Computed values

Task: estimate the N12-SX result for the (100) surface of MgHg4Se5 (I-4m2) (8.7 Å film).
Answer: electron affinity (EA) 4.28 eV

Task: estimate the r2SCAN meta-GGA result for an As-for-Se substitution in SnSSe (No. 24) (x_As = 10%).
Answer: total magnetization of the cell 1 Bohr magnetons and largest local spin magnetic moment μ_spin 0.528 Bohr magnetons

Q: What does r2SCAN meta-GGA give for a S-for-C substitution in Zr3AlC2 MAX phase (No. 194) (substitution level 1/12)?
A: The lattice parameter a is 3.362 Å, the unit cell dimension c is 19.89 Å, the mean dopant–neighbour distance over the 6 closest atoms is 2.480 Å and the volume change per atom is 1.375 %.

Q: What does HSE06 hybrid DFT give for the (110) surface of Rh4NiIn5 (P4/mmm) (8.8 Å film)?
A: The work function Φ is 4.47 eV.

Q: What does optPBE-vdW give for a two-dimensional (2D) nanosheet of WMo2S3Te3 (No. 8) (1-layer) (remark: doubtful: it includes the strain energy of another functional's geometry)?
A: The heat of formation is -0.43 eV per atom.

Task: estimate the vdW-DF2 result for the (010) facet of BaAuSbTe3 (No. 11) (d_slab = 4.4 Å).
Answer: calculated band gap Eg 0.81 eV

Task: estimate the r2SCAN meta-GGA result for a neutral Au monovacancy in ZrRhPdAu (No. 47) (32-atom cell, chemical potentials of the pure elements).
Answer: ΔEf 1.75 eV

Task: estimate the r2SCAN+rVV10 result for the (101) facet of Mn4FeNi5 (No. 123) (d_slab = 10.7 Å).
Answer: electronic DOS in a window of about ±0.2 eV centered on the Fermi energy 0.336 states/eV per atom and largest local spin magnetic moment μ_spin 4.148 Bohr magnetons

Task: estimate the rev-vdW-DF2 result for the (10-10) facet of Mg3PdGa2Al3 (No. 189) (d_slab = 17.8 Å).
Answer: work function Φ 4.13 eV

Task: estimate the r2SCAN meta-GGA result for Ti3Cu2Al (No. 123).
Answer: lattice parameter a 2.797 Å and unit cell dimension c 11.27 Å

Q: What does r2SCAN meta-GGA give for the (110) facet of MgZrIrAl (No. 216) (d_slab = 6.8 Å)?
A: The mean distance to the closest neighbouring atom is 2.644 Å, the film thickness measured between the outermost atomic centers is 6.492 Å and the shortest interatomic distance is 2.570 Å.

Task: estimate the r2SCAN meta-GGA result for a neutral Sr monovacancy in SrCa4Ag2 (No. 11) (28-atom cell, chemical potentials of the pure elements).
Answer: ΔEf 1.34 eV

Q: What does HSE06 hybrid DFT give for the (010) facet of Sc2MnFeCGe2 (No. 8) (d_slab = 3.7 Å)?
A: The electronic DOS in a window of about ±0.2 eV centered on the Fermi energy is 0.270 states/eV per atom, the spin polarisation near the Fermi level is 62.05 % and the largest local spin magnetic moment μ_spin is 2.871 Bohr magnetons.

Q: What does rMS-RPBEl give for KMoPO5Cl (No. 129)?
A: The magnetization M is 0.11 μB/atom.

Q: What does GGA-PBEsol give for FeCuSb2O6 (No. 146) (remark: doubtful: a reported test of magnetic order or of stability may not show what is said of it)?
A: The largest local spin magnetic moment μ_spin is 3.831 Bohr magnetons.

Task: estimate the r2SCAN meta-GGA result for a (110) film of CaPdBi (about 7 Å thick) (remark: doubtful).
Answer: electronic DOS in a window of about ±0.2 eV centered on the Fermi energy 0.785 states/eV per atom

Task: estimate the rVV10 result for a neutral Al-on-Ti antisite in TiAl2Cl8 (C2/c) (44-atom cell).
Answer: total magnetization of the cell 7 Bohr magnetons and largest local spin magnetic moment μ_spin 1.589 Bohr magnetons

Q: What does SCAN give for a Mo-for-Ti substitution in Ti3Al (No. 194) (substitution level 1/18) (remark: doubtful: it includes the strain energy of another functional's geometry)?
A: The substitution energy E_sub is 0.12 eV.

Task: estimate the GGA-PBEsol result for HfTi5Nb2N8 (No. 139).
Answer: bulk modulus 304 GPa

Task: estimate the r2SCAN meta-GGA result for the (001) facet of Ti3Zn2N (No. 213) (d_slab = 8.4 Å).
Answer: mean distance to the closest neighbouring atom 2.163 Å, film thickness measured between the outermost atomic centers 7.758 Å and shortest interatomic distance 1.840 Å

Task: estimate the HSE06 hybrid DFT result for neutral antisite Co on the Mg sublattice in MgCo2BiO6 (No. 146) (supercell size: 40 atoms).
Answer: total magnetization of the cell 4.948 Bohr magnetons and largest local spin magnetic moment μ_spin 2.751 Bohr magnetons

Q: What does r2SCAN+rVV10 give for the (110) facet of BeZnSe2 (No. 31) (d_slab = 10.2 Å) (remark: doubtful: it includes the strain energy of another functional's geometry)?
A: The surface formation energy is 1.06 J/m2.

Experimentally, undoped CuSiO3 (dehydrated dioptase, R-3) has a band gap of 3.52 eV (powder, 300 K, UV-VIS reflectance).
Q: What does HSE06 hybrid DFT give for Mg substituting for Si in CuSiO3 (Pmma) (12.5% Mg) (remark: not the ground state)?
A: The calculated largest energy gap near the Fermi level is 1.675 eV, the calculated gap between the highest occupied and lowest unoccupied levels is 1.140 eV, the total magnetization of the cell is 6 Bohr magnetons and the largest local spin magnetic moment μ_spin is 0.778 Bohr magnetons.

Task: estimate the HSE06 hybrid DFT result for the (11-20) facet of AgCuF6 (No. 148) (d_slab = 5.2 Å).
Answer: calculated smallest direct gap 2.043 eV and largest local spin magnetic moment μ_spin 0.058 Bohr magnetons

Q: What does r2SCAN meta-GGA give for Pt4In7Fe (No. 71) (near pair)?
A: The electronic DOS in a window of about ±0.4 eV centered on the Fermi energy is 0.453 states/eV per atom, the spin polarisation near the Fermi level is -26.19 %, the total magnetization of the cell is 6.592 Bohr magnetons and the largest local spin magnetic moment μ_spin is 3.460 Bohr magnetons.

Q: What does HSE06 hybrid DFT give for a neutral B monovacancy (site 2 of 2) in Cd5B3O9Cl (No. 8) (36-atom cell, chemical potentials of the pure elements)?
A: The ΔEf is 8.63 eV.

Q: What does DFT-LDA give for neutral antisite Cd on the Sn sublattice in CdSnZnO3 (No. 11) (24-atom cell, chemical potentials of the pure elements) (remark: doubtful: it includes the strain energy of another functional's geometry)?
A: The ΔEf is 1.53 eV.

Q: What does PET-OMat-S (machine-learned potential) give for a Sn-for-Al substitution (site 1 of 4) in GaAl2AsSb2 (No. 156) (substitution level 1/16)?
A: The substitution energy E_sub is 0.86 eV.

Q: What does r2SCAN-L give for Cs2CaMnF6 (No. 225)?
A: The largest local spin magnetic moment μ_spin is 4.609 Bohr magnetons.

Q: What does r2SCAN meta-GGA give for Ag4Si2TeSe5 (Cm)?
A: The cell volume per atom is 25.7 Å^3/atom.

Task: estimate the OFR2 result for a neutral Y monovacancy in YZnIn6 (No. 123) (32-atom cell, chemical potentials of the pure elements) (remark: doubtful: it includes the strain energy of another functional's geometry).
Answer: ΔEf 2.16 eV

Task: estimate the HISS result for the (110) facet of Sr2Ru3O8 (No. 12) (d_slab = 5.4 Å).
Answer: calculated band gap Eg 2.80 eV